Calculated properties

Compound  Space group  Case  experimental value  Functional  Volume [Å³ per atom]
shirokshinite (KNaMg$_2$Si$_4$O$_{10}$F$_2$)  -  uniaxial [100] strain of -1.5%  unstrained KNaMg2Si4O10F2 (C2/m): volume 12.02 Å³/atom (diffraction)  r²SCAN  12.0
CdHgS$_2$  I$\bar{4}$2d  -  -  PET-OMAD-S (machine-learned potential)  25.0
beta-MoNi$_4$  -  -  volume 11.66 Å³/atom (diffraction)  DFT-LDA  10.9
Al$_3$B$_3$As$_4$Sb$_2$  P3m1  -  -  AM05  19.8
YScO$_3$  Imma  -  -  SevenNet-0+D3(BJ) (machine-learned potential)  12.6
Y6Pd2Li3Ag  I4mm  -  -  r²SCAN  23.8
Nb$_2$S  P4/nmm  uniaxial [110] strain of +1%  -  rVV10  18.0
In3AlP3Sb  Pmm2  +2% biaxial strain in the (100) plane  -  revTPSS  27.3
NbTa$_2$Mo$_6$  P$\bar{3}$1m  -  -  r²SCAN  16.3
LaTiC  Pmmn  -  -  r²SCAN  21.0
Cd$_2$Sn$_2$AsBiSb$_2$  C2  -  -  r²SCAN  33.9
L10 PdZn  P4/mmm  -  volume 14.06 Å³/atom (diffraction)  vdW-DF3-opt1  13.8
RhPdZnGa  P4mm  -  -  BEEF-vdW  14.5
TaWS$_3$Te  P3m1  uniaxial [1$\bar{1}$00] strain of +1%  -  rVV10  21.2
Ba$_2$LaTaO$_6$  R$\bar{3}$  -2% isotropic strain within the (0001) plane  -  r2SCAN+D3(BJ)-ATM  15.8
SrPtCuZn  R3m  -  -  r2SCAN+D3(BJ)-ATM  21.1